Calculated properties

crystal & symmetry & system & functional & remark & result & measured \\
\hline
ordered Na₂Mg₀.₅Zn₀.₅SiO₄ & P1 & - & r²SCAN & - & cell volume per atom 12.5 Å3/atom & - \\
ZnSiCl₆ & R3̄ & - & PW91 & doubtful: it includes the strain energy of another functional's geometry & formation energy -0.95 eV per atom & - \\
ZrOSe & P4/nmm & neutral Hᵢ center, 24-atom supercell, referenced to the pure elements & PET-OMat-S (machine-learned potential) & - & formation energy 1.92 eV & - \\
PdNiGeSi (100) & Pmn2₁ & film 5.2 angstroms in thickness & GGA-PBE & - & mean distance to the closest neighbouring atom 2.336 angstrom; slab thickness between the outermost nuclei 3.448 angstrom; shortest nearest-neighbor distance 2.264 angstrom & - \\
TaNb3Se8 & - & sheet & GGA-PBEsol & - & density of electronic states g(E) within roughly 0.4 eV on either side of the Fermi level 0.673 states/eV per atom & - \\
VSnS4 & P2/m & - & LDA & doubtful: it includes the strain energy of another functional's geometry & formation energy -0.67 eV per atom & - \\
MoGeC2 & P3m1 & - & PET-OMat-S (machine-learned potential) & - & cell volume per atom 12.6 Å3/atom & - \\
CsCl-type iron rhodium (110) & - & film 6.4 angstroms in thickness & GGA-PBEsol & doubtful: it includes the strain energy of another functional's geometry & surface energy per unit area 2.25 J m-2 & - \\
TiW₄ (001) & C2/m & film 8.2 angstroms in thickness & GGA-PBEsol & - & surface energy per unit area 4.04 J m-2 & - \\
ordered Mg₀.₂₅Cd₀.₇₅S₀.₅Se₀.₅ (010) & Cm & film 8.4 angstroms in thickness & GGA-PBEsol & - & calculated band gap 1.82 eV & - \\
Bi₂InSbTe₆ & Pm & atomically thin sheet, 2 monolayers & r2SCAN+D3(BJ) & doubtful & IP 5.45 eV & - \\
TaW₂ (001) & Fmmm & film 6.8 angstroms in thickness & PET-OMat-S (machine-learned potential) & - & surface energy per unit area 3.23 J m-2 & - \\
TiSn₂Se₆ & R3̄ & atomically thin sheet, 2 monolayers & PBE+D3(BJ) & doubtful: the cells may differ in a second way, such as a distortion that only some of them made, so their differences needn't come from the stated change & density of electronic states g(E) within roughly 0.2 eV on either side of the Fermi level 0.251 states/eV per atom & - \\
Sn₂SH₂ & C2/m & N_S center, 1-in-6 replacement & rev-vdW-DF2 & - & a 8.731 angstrom; b-axis lattice constant 7.674 angstrom; cell length c 5.429 angstrom; average of the 14 shortest interatomic distances from the doping site 2.930 angstrom; volume change per atom -3.736 % & - \\
BaSeS & Cc & (010) surface, 7.4 Å film & GGA-PBE & - & electron affinity (EA) 2.69 eV & - \\
ordered GaTe₀.₂₅Se₀.₅S₀.₂₅ & P3m1 & neutral Ga_S center, 32-atom supercell, referenced to the pure elements & PBE+D3(BJ) & - & formation energy 2.90 eV & - \\
Ta₂Si₃C₅ & Cm & As_C center (site 2 of 5), 1-in-15 replacement & r²SCAN & doubtful: it includes the strain energy of another functional's geometry & substitutional energy 0.34 eV & - \\
NaAgCl2 & P4/mmm & (110) surface, 5.5 Å film & HSE06@PBE & - & IP 6.48 eV & - \\
YSc₂InN₄ (010) & C2/m & film 8.2 angstroms in thickness & GGA-PBEsol & - & electron affinity (EA) 2.86 eV & - \\
rhombohedral Bi2Se3 & R-3m & sheet, 1 layer & LDA & - & calculated band gap 0.79 eV & Bi2Se3 (tetradymite-type layered, R-3m): optical gap 0.52 eV (few layers, film, 6 layers, optical absorption) \\
Ga2PAs & - & (100) film, about 8 Å thick ({11-20} on the underlying hexagonal axes) & TPSS & - & IP 5.37 eV & - \\
anti-Ruddlesden-Popper Sr₄Sb₂O (100) & - & film 4.9 angstroms in thickness & GGA-PBEsol & - & electron affinity (EA) 2.27 eV & - \\
hafnium carbide & - & (110) thin film, ≈14 Å thick, Hf → Nb substitution at the outermost Hf sites & GGA-PBE & - & calculated band gap 0.00 eV & - \\
FeNiB2 & Amm2 & (010) surface, 5.7 Å film & RPBE & - & density of electronic states g(E) within roughly 0.2 eV on either side of the Fermi level 0.611 states/eV per atom; spin polarisation in the vicinity of the Fermi level -17.59 %; largest atomic spin magnetic moment 2.018 μ_B & - \\
RuOCl₂ & - & Fe_Ru center in a sheet, biaxial strain ε_∥ = -1%, Fe doping level 11.1% & LDA+U & doubtful: the k-mesh, or the interpolation on it, may be too coarse & E_vac − E_F 6.23 eV & - \\
Ga₃As₂Bi & P1 & Ge_Ga center (site 5 of 6), 1-in-12 replacement & GGA-PBEsol & doubtful: it includes the strain energy of another functional's geometry & substitutional energy 0.68 eV & - \\
Hf₂N₂O (001) & C2/c & film 4.8 angstroms in thickness & LAK & - & calculated band gap 0.54 eV & - \\
ordered Sn₀.₅Si₀.₅O₂ & Cmmm & F_O center (next to 2 Si), +1% equibiaxial strain parallel to (001), a {001} plane of the underlying tetragonal lattice, F doping level 6.25% & GGA-PBEsol & - & a 6.338 angstrom; b-axis lattice constant 6.503 angstrom; cell length c 3.064 angstrom; average of the 2 shortest interatomic distances from the doping site 1.989 angstrom; volume change per atom 4.222 % & - \\
LiHg₃ & P6₃/mmc & - & rev-vdW-DF2 & - & density of electronic states g(E) within roughly 0.2 eV on either side of the Fermi level 0.281 states/eV per atom & - \\
aluminium chloride & C2/m & atomically thin sheet, 2 monolayers & PBE+D3(BJ) & - & m_h* (harmonic average over directions) 1.853 m_e & - \\
L12 Pt₃Mn (111) & Pm3̄m & film 11.3 angstroms in thickness & WC & doubtful: it includes the strain energy of another functional's geometry & surface energy per unit area 1.98 J m-2 & - \\
alpha-titanium tribromide & - & atomically thin sheet, 1L & HSE & - & net spin moment 0.25 μB/atom & - \\